DFT results

DFT-PBEsol predicts that SnMoSi (space group P3212) has a G_Hill of 97.65 GPa, a Young's modulus (Voigt–Reuss–Hill average) of 245.8 GPa, an elastic tensor component C11 of 280.2 GPa, an elastic tensor component C12 of 99.37 GPa and an elastic tensor component C13 of 109.5 GPa. EAM (force field) gives CoPtFe2 (space group Pmmm) a G_Hill of 40.34 GPa and a Young's modulus (Voigt–Reuss–Hill average) of 112.1 GPa. DFT-PBEsol gives rock-salt lead selenide a G_Hill of 30.52 GPa, a Young's modulus (Voigt–Reuss–Hill average) of 77.07 GPa, an elastic tensor component C11 of 139.7 GPa, an elastic tensor component C12 of 11.33 GPa, an elastic tensor component C44 of 17.60 GPa and a Poisson's ratio (Hill) of 0.263. In experiments on it, the shear modulus is 25.3 GPa (300 K, from measured sound speeds, ultrasonic pulse-echo), the Young's modulus is 64.3 GPa (polycrystal, resonant ultrasound spectroscopy), the C11 is 124 GPa (cubic), the C12 is 19.3 GPa (rock salt, 298 K), the C44 is 15.9 GPa (300 K) and the Poisson's ratio is 0.291 (isotropic average of measured elastic constants). rSCAN gives inverse perovskite PbBa3O (remark: doubtful) a G_Hill of 26.01 GPa, a Young's modulus (Voigt–Reuss–Hill average) of 63.61 GPa, an elastic tensor component C11 of 72.46 GPa, an elastic tensor component C12 of 21.15 GPa, an elastic tensor component C44 of 26.24 GPa and a Poisson's ratio (Hill) of 0.223. PET-MAD-S 1.6 (machine-learned potential) gives RbCs3F4 (space group Cmmm) a G_Hill of 12.61 GPa and a Young's modulus (Voigt–Reuss–Hill average) of 32.43 GPa. DFT-PBE gives Cd4Hg2S5Te (space group P3m1) (remark: doubtful: the k-mesh, or the interpolation on it, may be too coarse) a G_Hill of 13.08 GPa, a Young's modulus (Voigt–Reuss–Hill average) of 35.97 GPa, an elastic tensor component C11 of 69.35 GPa, an elastic tensor component C12 of 42.04 GPa, a Poisson's ratio (Hill) of 0.375 and a longitudinal sound velocity v_l (polycrystalline) of 3.401 km/s. PET-MAD-S 1.6 (machine-learned potential) gives quicklime (CaO) a G_Hill of 77.94 GPa, a Young's modulus (Voigt–Reuss–Hill average) of 188.5 GPa, an elastic tensor component C11 of 218.1 GPa, an elastic tensor component C12 of 53.15 GPa, an elastic tensor component C44 of 75.06 GPa and a Poisson's ratio (Hill) of 0.209. As measured, it has a shear modulus of 81 GPa, a Young's modulus of 181 GPa (polycrystal, 273 K), a C11 of 224 GPa (lime, single crystal, 298 K), a C12 of 60 GPa, a C44 of 81 GPa (NaCl type, single crystal, 298 K) and a Poisson's ratio of 0.22 (polycrystal, 273 K). PET-OMat-S (machine-learned potential) predicts that PdFeMg (space group Imma) has a G_Hill of 44.29 GPa, a Young's modulus (Voigt–Reuss–Hill average) of 116.0 GPa, a Poisson's ratio (Hill) of 0.310, a longitudinal sound velocity v_l (polycrystalline) of 4.976 km/s, a S-wave velocity of the polycrystalline material of 2.612 km/s and a Debye temperature Θ_D from the average sound velocity of 345.8 K. SevenNet-l3i5 (machine-learned potential) gives Ni3Pt3CoMn (space group P-4m2) a G_Hill of 84.84 GPa, a Young's modulus (Voigt–Reuss–Hill average) of 224.6 GPa, an elastic tensor component C11 of 290.9 GPa, an elastic tensor component C12 of 174.1 GPa, an elastic tensor component C13 of 179.8 GPa and an elastic tensor component C33 of 259.9 GPa. PET-OMat-S (machine-learned potential) predicts that FeRuTe2Se2 (space group P2/m) has a G_Hill of 61.81 GPa, a Young's modulus (Voigt–Reuss–Hill average) of 156.9 GPa, a Poisson's ratio (Hill) of 0.269, a longitudinal sound velocity v_l (polycrystalline) of 4.988 km/s, a S-wave velocity of the polycrystalline material of 2.804 km/s and a Debye temperature Θ_D from the average sound velocity of 341.8 K. PET-OMat-S (machine-learned potential) gives InScN2 (space group R-3m) a G_Hill of 94.55 GPa, a Young's modulus (Voigt–Reuss–Hill average) of 240.6 GPa, an elastic tensor component C11 of 342.4 GPa, an elastic tensor component C12 of 107.1 GPa, an elastic tensor component C13 of 92.28 GPa and an elastic tensor component C33 of 319.9 GPa. DFT (LDA) gives MgZn2O3 (space group P3m1) a G_Hill of 43.76 GPa, a Young's modulus (Voigt–Reuss–Hill average) of 119.7 GPa, an elastic tensor component C11 of 233.8 GPa, an elastic tensor component C12 of 121.9 GPa and an elastic tensor component C13 of 101.5 GPa. PET-OMat-S (machine-learned potential) predicts that InBNAs (space group R3m) has a G_Hill of 50.06 GPa, a Young's modulus (Voigt–Reuss–Hill average) of 130.3 GPa, an elastic tensor component C11 of 202.7 GPa, an elastic tensor component C12 of 63.95 GPa, an elastic tensor component C13 of 50.78 GPa and an elastic tensor component C33 of 251.6 GPa. MACE-MPA-0 (machine-learned potential) predicts that Sn4GeC3 (space group P-43m) has a G_Hill of 38.25 GPa, a Young's modulus (Voigt–Reuss–Hill average) of 102.0 GPa, an elastic tensor component C11 of 134.7 GPa, an elastic tensor component C12 of 85.39 GPa and an elastic tensor component C44 of 51.32 GPa. SevenNet-0 (machine-learned potential) gives B2 PdMg a G_Hill of 19.96 GPa, a Young's modulus (Voigt–Reuss–Hill average) of 55.88 GPa, an elastic tensor component C11 of 102.4 GPa, an elastic tensor component C12 of 88.11 GPa and an elastic tensor component C44 of 38.52 GPa. SevenNet-0 (machine-learned potential) predicts that Ni4PtSi10 (space group R-3m) has a G_Hill of 17.57 GPa, a Young's modulus (Voigt–Reuss–Hill average) of 50.77 GPa, an elastic tensor component C11 of 175.9 GPa, an elastic tensor component C12 of 142.7 GPa, an elastic tensor component C13 of 138.2 GPa and an elastic tensor component C33 of 191.1 GPa. DFT-PBEsol gives Ga4CdMgO8 (space group F-43m) a G_Hill of 64.52 GPa, a Young's modulus (Voigt–Reuss–Hill average) of 172.2 GPa, an elastic tensor component C11 of 222.8 GPa, an elastic tensor component C12 of 149.2 GPa and an elastic tensor component C44 of 93.94 GPa. MACE-MPA-0 (machine-learned potential) gives Rb4Cl3Br (space group Pmmm) a G_Hill of 9.07 GPa, a Young's modulus (Voigt–Reuss–Hill average) of 22.62 GPa, a Poisson's ratio (Hill) of 0.247, a longitudinal sound velocity v_l (polycrystalline) of 2.856 km/s, a S-wave velocity of the polycrystalline material of 1.656 km/s and a Debye temperature Θ_D from the average sound velocity of 170.3 K. DFT (LDA) gives zinc-blende ZnO a G_Hill of 42.37 GPa, a Young's modulus (Voigt–Reuss–Hill average) of 117.0 GPa, an elastic tensor component C11 of 190.2 GPa, an elastic tensor component C12 of 149.2 GPa and an elastic tensor component C44 of 68.61 GPa. When ZnO (P63mc) is measured, the Young's modulus is 125 GPa (polycrystal, 298 K). When ZnO (wurtzite, P63mc) is measured, the shear modulus is 46 GPa (Voigt average from measured single-crystal stiffnesses). PET-OMAD-S (machine-learned potential) gives Bi2AlGa (space group P-4m2) a G_Hill of 19.75 GPa, a Young's modulus (Voigt–Reuss–Hill average) of 51.16 GPa, an elastic tensor component C11 of 72.15 GPa, an elastic tensor component C12 of 20.02 GPa, an elastic tensor component C13 of 33.05 GPa and an elastic tensor component C33 of 58.51 GPa. MEAM (force field) gives Fe3Mn (space group R-3m) a G_Hill of 80.08 GPa, a Young's modulus (Voigt–Reuss–Hill average) of 206.8 GPa, an elastic tensor component C11 of 296.2 GPa, an elastic tensor component C12 of 109.2 GPa, an elastic tensor component C13 of 88.06 GPa and an elastic tensor component C33 of 322.5 GPa. optB88-vdW gives silica (SiO2) (space group I4/mcm) a G_Hill of 28.54 GPa and a Young's modulus (Voigt–Reuss–Hill average) of 74.50 GPa. As measured, SiO2 (amorphous, silica glass) has a shear modulus of 31.2 GPa. As measured, SiO2 (amorphous, vitreous) has a Young's modulus of 73 GPa (298 K). SevenNet-0+D3(BJ) (machine-learned potential) predicts that ZrSiN2O (space group Cc) has a G_Hill of 40.39 GPa, a Young's modulus (Voigt–Reuss–Hill average) of 108.6 GPa, a Poisson's ratio (Hill) of 0.344, a longitudinal sound velocity v_l (polycrystalline) of 7.001 km/s, a S-wave velocity of the polycrystalline material of 3.414 km/s and a Debye temperature Θ_D from the average sound velocity of 456.5 K. PET-MAD-S 1.6 (machine-learned potential) predicts that La3AlC (space group Pm-3m) has a G_Hill of 42.17 GPa, a Young's modulus (Voigt–Reuss–Hill average) of 104.2 GPa, an elastic tensor component C11 of 130.2 GPa, an elastic tensor component C12 of 33.51 GPa, an elastic tensor component C44 of 38.49 GPa and a Poisson's ratio (Hill) of 0.236. PBE+D3(BJ) predicts that GaInTe2 (space group R3m) has a G_Hill of 15.83 GPa, a Young's modulus (Voigt–Reuss–Hill average) of 39.26 GPa, an elastic tensor component C11 of 59.89 GPa, an elastic tensor component C12 of 17.00 GPa, an elastic tensor component C13 of 12.27 GPa and an elastic tensor component C33 of 33.84 GPa. DFT-PBE predicts that cubic strontium hafnate (space group Pm-3m) (pressure: 12 GPa) has a G_Hill of 114.0 GPa, a Young's modulus (Voigt–Reuss–Hill average) of 290.0 GPa, an elastic tensor component C12 of 96.43 GPa, an elastic tensor component C44 of 85.38 GPa and a Poisson's ratio (Hill) of 0.272. Measurements on SrHfO3 (orthorhombic perovskite, Pnma) at ambient pressure find a shear modulus of 87.9 GPa (ceramic, 298 K, 91% dense, ultrasonic pulse-echo). Measurements on SrHfO3 (perovskite, Pnma) at ambient pressure find a Young's modulus of 194 GPa. SevenNet-l3i5 (machine-learned potential) predicts that Cu2InAlO4 (space group P-3m1) has a G_Hill of 47.84 GPa, a Young's modulus (Voigt–Reuss–Hill average) of 129.5 GPa, an elastic tensor component C11 of 188.2 GPa, an elastic tensor component C12 of 93.66 GPa, an elastic tensor component C13 of 102.5 GPa and an elastic tensor component C33 of 448.3 GPa. DFT-PBE gives GaInSc2N4 (space group Cmmm) a G_Hill of 116.7 GPa and a Young's modulus (Voigt–Reuss–Hill average) of 287.3 GPa. MACE-MPA-0 (machine-learned potential) gives ScInGa2O6 (space group R3) a G_Hill of 70.42 GPa, a Young's modulus (Voigt–Reuss–Hill average) of 184.2 GPa, an elastic tensor component C11 of 291.8 GPa, an elastic tensor component C12 of 142.6 GPa, an elastic tensor component C13 of 92.36 GPa and an elastic tensor component C33 of 224.0 GPa. CHGNet 0.3.0 (machine-learned potential) predicts that hcp titanium has a G_Hill of 9.17 GPa, a Young's modulus (Voigt–Reuss–Hill average) of 26.53 GPa, an elastic tensor component C11 of 99.75 GPa, an elastic tensor component C12 of 80.41 GPa, an elastic tensor component C13 of 73.46 GPa and an elastic tensor component C33 of 87.86 GPa. In the lab, it shows a shear modulus of 44 GPa (hexagonal), a Young's modulus of 110 GPa (annealed), a C11 of 162 GPa (hcp alpha, single crystal, ultrasonic), a C12 of 92 GPa (α, hexagonal close-packed, single crystal, 298 K, adiabatic), a C13 of 69 GPa (α, hexagonal close-packed, single crystal, 298 K, adiabatic) and a C33 of 181 GPa (hcp). DFT-PBE gives rock-salt indium nitride (space group Fm-3m) a G_Hill of 94.57 GPa, a Young's modulus (Voigt–Reuss–Hill average) of 235.8 GPa, an elastic tensor component C11 of 249.0 GPa, an elastic tensor component C12 of 108.4 GPa, an elastic tensor component C44 of 115.3 GPa and a Poisson's ratio (Hill) of 0.247. PET-OMat-S (machine-learned potential) gives Al6NbHf (space group C2/m) a G_Hill of 84.18 GPa and a Young's modulus (Voigt–Reuss–Hill average) of 203.1 GPa.